DFT results

compound & space group & system & measured & functional & remark & calculated VBM–CBM gap [eV] \\
\hline
monoclinic zinc metagermanate (ZnGeO$_{3}$) & C2/m & - & - & DFT-HSE06 & - & 4.51 \\
rhombohedral ScMo$_{6}$S$_{8}$ & R$\bar{3}$ & - & band gap 0 eV (Chevrel phase, a metal, no gap) & DFT-r2SCAN & - & 0.00 \\
cubic Ca$_{2}$OsH$_{6}$ & Fm$\bar{3}$m & start: r²SCAN & - & GW (G0W0@r²SCAN) & - & 4.48 \\
tetragonal TiPtAu & P4/nmm & - & - & DFT-r2SCAN & - & 0.00 \\
orthorhombic Ag$_{3}$ICl$_{2}$ & Cmcm & - & - & r²SCAN+rVV10 & - & 1.47 \\
YPt2Si2 & C2/m & - & YPt2Si2 (P4/nmm): band gap 0 eV (a metal, no gap) & DFT-PBEsol & - & 0.00 \\
tetragonal Rb$_{3}$Cd$_{2}$Br$_{2}$F$_{5}$ & I4/mmm & - & - & DFT-HSE06 & - & 4.49 \\
cubic holmium oxide fluoride (HoOF) & F$\bar{4}$3m & - & - & DFT-HSE06 & 4f levels left out & 7.67 \\